Computed values

Task: estimate the DFT (PBE) result for tetragonal Hf2 Ni4 Si7 Ti2 in I4/mmm, no. 139.
Answer: formation energy -0.7 eV per atom

Task: estimate the rSCAN result for rhombohedral Co1 Fe1 in R-3m, no. 166 (remark: doubtful: it relaxed to a cell whose proportions differ from the given one's by over 8%).
Answer: formation energy 0.0 eV per atom

Task: estimate the DFT (r2SCAN) result for ScSn2BiO6 in Amm2.
Answer: formation energy -1.7 eV per atom

Q: What does DFT (PBE) give for WReS2Se2 in P-6m2 (remark: doubtful: it includes the strain energy of another functional's geometry)?
A: The formation energy is -0.4 eV per atom.

Q: What does PBE+U give for Rb2Mn2Ge2O7 in P-31m?
A: The formation energy is -2.1 eV per atom.

Q: What does DFT (PBE) give for cubic C1 Co4 Ni2 W6 in Fd-3m, no. 227?
A: The formation energy is -0.1 eV per atom.

Task: estimate the PET-OMat-S (machine-learned potential) result for hexagonal ordered Ge0.75Sn0.25 in P63mc, no. 186.
Answer: formation energy 0.0 eV per atom

Task: estimate the PET-OMAD-S (machine-learned potential) result for rhombohedral B2 Ta1 W1 in R-3m, no. 166.
Answer: formation energy -0.4 eV per atom

Task: estimate the MACE-MPA-0 (machine-learned potential) result for orthorhombic Mg3 Se1 Te2 in Imm2, no. 44.
Answer: formation energy -1.0 eV per atom

Task: estimate the PET-OMAD-S+D3(BJ) (machine-learned potential) result for Cd2TeS in P-4m2.
Answer: formation energy -0.4 eV per atom

Task: estimate the DFT (LDA) result for orthorhombic B4 Cd1 H16 Mg1 in Cmm2, no. 35 (remark: doubtful: it includes the strain energy of another functional's geometry).
Answer: formation energy -0.2 eV per atom

Task: estimate the DFT (PBE) result for Pb2SnTiO6 in P4/mmm.
Answer: formation energy -1.8 eV per atom

Q: What does DFT (PBEsol) give for monoclinic Ge1 Hf1 O8 Si2 in Pm, no. 6 (remark: doubtful: it includes the strain energy of another functional's geometry)?
A: The formation energy is -2.7 eV per atom.

Q: What does DFT (PBE) give for tetragonal ordered Cs0.5K0.5Au in P4/mmm, no. 123?
A: The formation energy is -0.3 eV per atom.

In the lab, YAs (Fm-3m) shows a formation enthalpy of -324 kJ/mol (298 K, thermochemical tables).
Task: estimate the DFT (r2SCAN) result for rock-salt YAs in Fm-3m.
Answer: formation energy -1.8 eV per atom

Q: What does DFT (PBE) give for KLaZr2O6 in Pmm2?
A: The formation energy is -3.2 eV per atom.

Q: What does DFT (PBEsol) give for Sc4GaN5 in I4/mmm?
A: The formation energy is -1.7 eV per atom.

Q: What does DFT (PBE) give for trigonal ordered Sc0.5In0.5N in P3m1, no. 156?
A: The formation energy is -0.8 eV per atom.

Q: What does r2SCAN+rVV10 give for tetragonal Cd3 S2 Te1 in I4/mmm, no. 139?
A: The formation energy is -0.6 eV per atom.

Q: What does DFT (PBEsol) give for Sb2CuSn in Fm-3m?
A: The formation energy is 0.3 eV per atom.

When Ge3 V5 (I4/mcm) is measured, the formation enthalpy is -331.8 kJ/mol (tetragonal, 298 K).
Q: What does DFT (PBE) give for tetragonal Ge3 V5 in I4/mcm, no. 140 (remark: doubtful: it includes the strain energy of another functional's geometry)?
A: The formation energy is -0.3 eV per atom.

Q: What does MACE-MPA-0 (machine-learned potential) give for orthorhombic Au2 S3 in Fdd2, no. 43?
A: The formation energy is 0.1 eV per atom.

Q: What does DFT (r2SCAN) give for trigonal ordered W0.25Mo0.75N in P3m1, no. 156 (ordered, space group P3m1, 12% unlike pairs)?
A: The formation energy is -0.5 eV per atom.

Q: What does DFT (r2SCAN) give for orthorhombic Al6 Mo1 Ti2 in C222, no. 21?
A: The formation energy is -0.2 eV per atom.

Q: What does SevenNet-l3i5 (machine-learned potential) give for Co4SiGe3 in R3?
A: The formation energy is -0.3 eV per atom.

Q: What does DFT (r2SCAN) give for MnCo3 in R-3m (remark: doubtful: it includes the strain energy of another functional's geometry)?
A: The formation energy is -0.1 eV per atom.

Task: estimate the MACE-MPA-0 (machine-learned potential) result for tetragonal ordered Hf0.25Zr0.75S2 in I-42m, no. 121.
Answer: formation energy -1.3 eV per atom

Task: estimate the DFT (PBE) result for H3AlS3 in P212121.
Answer: formation energy -0.4 eV per atom

Q: What does MACE-MPA-0 (machine-learned potential) give for hexagonal Co2 Ge1 Pt2 Ti1 in P-6m2, no. 187?
A: The formation energy is -0.3 eV per atom.

Q: What does DFT (r2SCAN) give for hexagonal Hg1 In1 O2 in P63/mmc, no. 194 (remark: doubtful: it includes the strain energy of another functional's geometry)?
A: The formation energy is -1.1 eV per atom.

Task: estimate the SCAN result for orthorhombic ordered In0.5Ga0.5Se in I222, no. 23 (remark: doubtful: it includes the strain energy of another functional's geometry).
Answer: formation energy -0.5 eV per atom

Task: estimate the DFT (PBEsol) result for tetragonal La1 Nb1 O6 Sn2 in P4/mmm, no. 123.
Answer: formation energy -1.8 eV per atom